{"compound": "PbSnSTe", "space_group": "P21/m, No. 11", "method": "PBE0-1/3+SOC", "volume [Å3/atom]": 30.5}
{"compound": "LaRu2GeAs", "space_group": "I4mm, No. 107", "method": "DFT (r2SCAN)", "volume [Å3/atom]": 18.7}
{"compound": "zinc-blende BeSe", "space_group": "F-43m", "system": "-1.2% biaxial strain in the (111) plane", "method": "DFT (r2SCAN)", "volume [Å3/atom]": 16.9}
{"compound": "Ni4Au", "space_group": "R-3m, No. 166", "system": "at 8 GPa", "method": "HSEsol", "remark": "doubtful: the cell isn't fully relaxed", "volume [Å3/atom]": 11.9}
{"compound": "silver oxide", "space_group": "Pnma, No. 62", "method": "DFT-PBEsol", "volume [Å3/atom]": 13.9, "experimental value": "Ag2O (Pn-3m): volume = 17.50 Å³/atom (diffraction)"}
{"compound": "AgCuTl2Se4", "space_group": "I-42m, No. 121", "method": "DFT (r2SCAN)", "volume [Å3/atom]": 27.4}
{"compound": "beta-cristobalite silica", "space_group": "I-42d, No. 122", "system": "+1.5% biaxial strain in the (110) plane", "method": "DFT (r2SCAN)", "volume [Å3/atom]": 15.3, "experimental value": "unstrained SiO2 (P3221): volume = 12.56 Å³/atom (diffraction)"}
{"compound": "ordered Hg0.4Zn0.6S0.4Te0.6", "space_group": "R3m, No. 160", "system": "+1% biaxial strain in the (10-10) plane", "method": "r²SCAN+rVV10", "volume [Å3/atom]": 27.2}
{"compound": "Ca2MgTe3", "space_group": "P-3m1, No. 164", "method": "SCAN+rVV10", "volume [Å3/atom]": 30.1}
{"compound": "ordered Cd0.25Hg0.5Zn0.25Te", "space_group": "P-4m2, No. 115", "system": "-1% biaxial strain in the (110) plane", "method": "DFT (r2SCAN)", "volume [Å3/atom]": 33.3}
{"compound": "InGaAs2", "space_group": "Cm", "method": "DFT (LDA)", "volume [Å3/atom]": 24.8}
{"compound": "Rb2CaCl2I2", "space_group": "I4/mmm, No. 139", "system": "at 4.5 GPa", "method": "LAK", "volume [Å3/atom]": 32.8}
{"compound": "PbSi7C2Ge6", "space_group": "Imm2, No. 44", "system": "-0.8% uniaxial strain along [001]", "method": "DFT (LDA)", "volume [Å3/atom]": 18.0}
{"compound": "IrIn6", "space_group": "P4/mmm", "system": "at 3 GPa", "method": "DFT-PBEsol", "volume [Å3/atom]": 22.6}
{"compound": "AlSbO2", "space_group": "C2/m, No. 12", "method": "HISS", "volume [Å3/atom]": 12.6}
{"compound": "CsErS2", "space_group": "R-3m", "system": "-1.2% biaxial strain in the (0001) plane", "method": "DFT (r2SCAN)", "volume [Å3/atom]": 28.2}
{"compound": "ordered Sc0.5In0.5N", "space_group": "P3m1, No. 156", "system": "-3% uniaxial strain along [1-100]", "method": "DFT (LDA)", "volume [Å3/atom]": 14.4}
{"compound": "CH2ClF", "space_group": "P21", "method": "PBEsol+D3", "volume [Å3/atom]": 12.1, "experimental value": "volume = 13.39 Å³/atom (30 K, diffraction)"}
{"compound": "CaMnRhP2", "space_group": "I-4m2, No. 119", "method": "DFT-PBEsol", "volume [Å3/atom]": 14.9}
{"compound": "NiAs-type scandium monotelluride", "system": "+2% uniaxial strain along [1-100]", "method": "DFT-PBEsol", "volume [Å3/atom]": 24.8}
{"compound": "ordered Sr1.5Ca0.5Li", "space_group": "P4/mmm, No. 123", "method": "DFT (r2SCAN)", "volume [Å3/atom]": 42.6}
{"compound": "ordered Cd0.5Hg0.5S0.5Te0.5", "space_group": "R3m, No. 160", "system": "-1.2% biaxial strain in the (10-10) plane", "method": "MACE-MPA-0 (machine-learned potential)", "volume [Å3/atom]": 31.3}
{"compound": "YAg2Zn2", "space_group": "I4/mmm", "method": "PET-OMat-S (machine-learned potential)", "volume [Å3/atom]": 19.7}
{"compound": "ordered Sr0.5Ca0.5IrFeGe2", "space_group": "C222, No. 21", "method": "DFT (r2SCAN)", "volume [Å3/atom]": 18.2}